Co₄SiGe₃ (R3, rhombohedral) was studied in MACE-MPA-0 (machine-learned potential), where its V/N equals 12.0 Å³/atom.

Within PBE, SrHF (F4̄3m, cubic) (ε_biax = +1.5% in the (001) plane, all other strains zero) is found to have a calculated direct band gap of 4.687 eV.

Within PBE, KNaSb2O6 (R3) is found to have a V/N of 15.2 Å³/atom.

Within LDA, Co₂TlS₂ (I4/mmm, tetragonal) is found to have a magnetization M of 0.28 μB/atom. As measured, Co2TlS2 (I4/mmm) has a net moment of 0.328 μB/atom (from the saturation magnetisation).

Within rev-vdW-DF2, Ge2SbGaTe5 (P3m1) (-1.5% biaxial strain in the (0001) plane) is found to have a strain component in the direction normal to (0001) of 1.616 %.

Sr4ZrTi3O12 (Pmmm) (+1% biaxial strain in the (010) plane, other dimensions held) was studied in PBEsol (remark: doubtful), where its orientationally averaged effective hole mass (harmonic average) equals 1.230 m₀.

Within r2SCAN, a free-standing 2D crystal of W₂SSe₃ is found to have a calculated direct band gap of 1.828 eV.

Within optB88-vdW, fluorite-type BaCl₂ is found to have a calculated band gap of 5.36 eV.